formula & space group & system & functional & remark & result & experiment \\
\hline
KFrCl$_{2}$ & R-3m & sodium substituting for potassium (NaK), 1/7 substitution & r2SCAN+rVV10 & - & substitution energy 0.55 eV & - \\
Bi$_{2}$Ba$_{2}$O$_{2}$Te$_{3}$ & C2/m & neutral barium-site vacancy (VBa), 27-atom host supercell & r2SCAN & - & mean outward shift of the defect site's first shell of neighbours 0.284 Å; largest shift of a host atom 0.323 Å & - \\
(1 0 0) NiCo$_{2}$TiSi$_{2}$ surface & Pmn2$_{1}$ & 3.6 Å thick film & HISS & - & calculated smallest direct gap 0.259 eV & - \\
NbGa & I41/amd & (001) surface, 14.8 Å film & PBEsol & - & surface energy 2.43 J/m2 & - \\
VPt3SSe7 & Pm & neutral Se-on-Pt antisite (site 3 of 3), 24-atom cell & PBEsol+DMFT & - & largest lasting moment of a d shell in the paramagnet 1.679 μB; largest instantaneous moment of a d shell 2.308 μB & - \\
Ag$_{4}$BaAs$_{2}$ & P4$_{2}$/mnm & - & PET-MAD-S 1.6 (machine-learned potential) & - & shear modulus (Hill average) 25.60 GPa; Young's modulus (Hill average) 67.53 GPa; elastic constant C11 86.86 GPa; elastic constant C12 56.18 GPa; elastic constant C13 43.47 GPa; elastic constant C33 99.09 GPa & - \\
hexagonal perovskite barium nickelate & - & - & r2SCAN & - & lattice constant a 5.648 Å; lattice constant c 4.784 Å & a = 5.629, c = 4.811 Å (diffraction) \\
Sr4PbO6 & R-3c & - & LDA & - & energy of formation -2.61 eV/atom & - \\
NbB$_{2}$ (niobium diboride) & P-3m1 & lead substituting for niobium (PbNb), 1/18 substitution & HSE06 & - & substitution energy 8.82 eV & - \\
La$_{3}$Te$_{2}$S & P-3m1 & - & LDA & doubtful: it includes the strain energy of another functional's geometry & energy of formation -1.82 eV/atom & - \\
Al$_{4}$Ga$_{4}$N$_{5}$As$_{3}$ & Cm & neutral aluminum-site vacancy (VAl) (next to 2 N), 32-atom host supercell & mBEEF & - & density of states within about 0.4 eV of the Fermi level 0.155 states/eV per atom & - \\
(1 0 1) ZnRu$_{2}$O$_{6}$ surface & P4$_{2}$/mnm & 8.1 Å thick film & HSE06 & doubtful & calculated smallest direct gap 0.521 eV & - \\